Compound; Space group; System; Theory; Remark; Result; measured
RbGaCuN2; P-4m2; +2% uniaxial strain along [001]; DFT (LDA); -; "lattice parameter a 3.635 angstrom; unit-cell edge length c 6.287 angstrom; mass density 4.933 g/cm^3; average nearest-neighbor distance ⟨dNN⟩ 2.185 angstrom; d_min(Ga–first shell) 1.995 angstrom; maximum distance from Ga to its first-shell neighbors 1.995 angstrom"; -
potassium fluoride; Fm-3m; -; MACE-MPA-0 (machine-learned potential); without LO-TO splitting; highest optical phonon frequency at Γ 165 cm⁻¹; highest zone-centre phonon = 185.8 cm⁻¹
TiTaAl6; Cmmm; -3% biaxial strain in the (001) plane; PET-MAD-S 1.6 (machine-learned potential); -; cell volume per atom 14.8 Å3/atom; -
Rh2Ni3Al10; P4/mmm; +4.5% biaxial strain in the (001) plane, other dimensions held; DFT-PBE; -; "DOS within ~0.4 eV of EF 0.440 states/eV per atom; total energy per atom referenced to zero strain 45.66 meV atom⁻¹; avg. in-plane stress (+ = tension) 9.287 GPa"; -